gallium(II) selenide (GaSe) (I4/mcm, #140) by PET-OMAD-S (machine-learned potential) (remark: without LO-TO splitting) → maximum zone-center phonon frequency (no LO-TO splitting) 272 cm^-1; vs expt.: GaSe (P-6m2): highest zone-centre phonon = 306 cm⁻¹ (Raman)
ordered Ba₀.₅Sr₀.₅GeO₃ (P4/mmm, #123) by PBEsol → E_f -2.27 eV atom⁻¹
LuTbTe2 (R-3m) by PBEsol → magnetization M 1.39 μ_B/atom
TaCoCr (P3m1, #156) by SCAN (remark: doubtful: it includes the strain energy of another functional's geometry) → E_f 0.20 eV atom⁻¹
NbSiC₂ (P3m1, #156) by r²SCAN → cell volume per atom 12.3 Å3/atom
NbRuCoAl (P4mm, #99) by SevenNet-0 (machine-learned potential) (remark: doubtful: it relaxed to a cell whose proportions differ from the given one's by over 8%; without LO-TO splitting) → maximum zone-center phonon frequency (no LO-TO splitting) 314 cm^-1
PbZn₄Se₅ (I4/mmm, #139), on the lattice of PbSn4Se5 by rev-vdW-DF2 (remark: doubtful) → electronic DOS in a window of about ±0.2 eV centered on the Fermi energy 0.256 states/eV per atom
ordered Sc₂Hf₀.₅Zr₀.₅SiO₇ (Cm, #8) by SevenNet-l3i5 (machine-learned potential) → K0 119 GPa
ferberite (iron(II) tungstate) (P2/c, #13), -1% uniaxial strain along [001] by PBEsol → cell volume per atom 10.8 Å3/atom; vs expt.: unstrained FeWO4 (P2/c): volume = 11.66 Å³/atom (diffraction)
Ni₂CuSn (Amm2, #38) by PET-OMat-S (machine-learned potential) (remark: without LO-TO splitting) → maximum zone-center phonon frequency (no LO-TO splitting) 243 cm^-1
Li₂NbBiO₆ (R3, #146), +3% biaxial strain in the (0001) plane by optB88-vdW → cell volume per atom 12.8 Å3/atom
Ni3Au2Cd3 (Pmmm), -0.8% biaxial strain in the (001) plane by PBE → calculated band gap Eg 0.00 eV
Ge2Si (P3m1) by PBE → cell volume per atom 22.5 Å3/atom
YSc₂InN₄ (I4̄m2, #119), -1% uniaxial strain along [110] by PBEsol → avg. transverse strain εT 0.223 %
Li₂SrGa₂ (I4/mmm, #139) by SCAN → E_f -0.33 eV atom⁻¹
TaWMo₂N₄ (Pmm2, #25) by PET-MAD-S 1.6 (machine-learned potential) → cell volume per atom 10.3 Å3/atom
TiHf₂NbSe₈ (Cmm2, #35) by LDA → calculated band gap Eg 0.00 eV
In2SeS, sheet, +2.4% biaxial strain in its plane by PBEsol (remark: without LO-TO splitting) → maximum zone-center phonon frequency (no LO-TO splitting) 259 cm^-1
Sr₂NiTeO₆ (P4/mbm, #127) by PBE → mass per unit volume 5.822 g cm⁻³, average nearest-neighbor distance ⟨dNN⟩ 2.080 Å, lattice constant a 5.445 Å, lattice constant c 8.801 Å; vs expt.: Sr2NiTeO6 (monoclinic distorted perovskite, C2/m): density = 6.15 g/cm³ (X-ray density, X-ray diffraction)
AlB₃N₄ (Imm2, #44), at 0.5 GPa by PBE+D3(BJ) → lattice constant a 2.636 Å, b-axis lattice constant 13.04 Å, lattice constant c 4.703 Å, mass per unit volume 2.370 g cm⁻³, average nearest-neighbor distance ⟨dNN⟩ 1.499 Å, shortest B–X distance (X in the first shell) 1.366 Å
Sc2GaAlO6 (Cm) by LDA → cell volume per atom 10.2 Å3/atom
GaBP₂ (R3m, #160), +1.6% biaxial strain in the (0001) plane, other dimensions held by PET-OMat-S (machine-learned potential) → ΔE vs. the undeformed cell 5.893 meV atom⁻¹, average in-plane stress (tensile positive) 3.587 GPa
Sc₂GaN₃ (P3̄m1, #164), +1.2% biaxial strain in the (0001) plane by r²SCAN → calculated band gap Eg 1.16 eV
WC-type molybdenum mononitride (P6̄m2, #187), +3% biaxial strain in the (0001) plane, other dimensions held by PBEsol → electronic DOS in a window of about ±0.2 eV centered on the Fermi energy 0.577 states/eV per atom, avg. Fermi velocity vF 5.891 10⁵ m/s, ΔE vs. the undeformed cell 42.43 meV atom⁻¹, average in-plane stress (tensile positive) 21.55 GPa
MgTi₁₁Si₈ (P4/m, #83) by PET-MAD-S 1.6 (machine-learned potential) → second-order elastic constant C44 114.7 GPa
Zn₃GeO₄ (R3m, #160), -0.5% biaxial strain in the (0001) plane by rev-vdW-DF2 → cell volume per atom 12.5 Å3/atom
beta-manganese dioxide (P4₂/mnm, #136) by LDA → electronic DOS in a window of about ±0.2 eV centered on the Fermi energy 0.382 states/eV per atom, largest atomic spin magnetic moment 2.230 μB; vs expt.: ordered moment = 2.34 μB (for Mn)
InScN2 (P3m1) by PBEsol → cell volume per atom 14.8 Å3/atom
ordered W₀.₅Mo₀.₅ (P2/m, #10), +1% biaxial strain in the (001) plane by PBEsol → electronic DOS in a window of about ±0.2 eV centered on the Fermi energy 0.530 states/eV per atom, ΔE vs. the undeformed cell 4.941 meV atom⁻¹, average in-plane stress (tensile positive) 5.053 GPa
AlGaO₃ (R3c, #161), +3.6% biaxial strain in the (0001) plane by LDA → effective mass of electrons 0.32 mₑ
wurtzite GaN (P63mc) by PBE0@PBE → calculated band gap Eg 3.84 eV; vs expt.: band gap = 3.45 eV (298 K, direct)
graphite (C) (P63/mmc), +1% biaxial strain in the (0001) plane, other dimensions held by LDA (remark: without LO-TO splitting) → maximum zone-center phonon frequency (no LO-TO splitting) 1553 cm^-1; vs expt.: unstrained C (P63/mmc): highest zone-centre phonon = 1338 cm⁻¹ (polycrystal, UV Raman)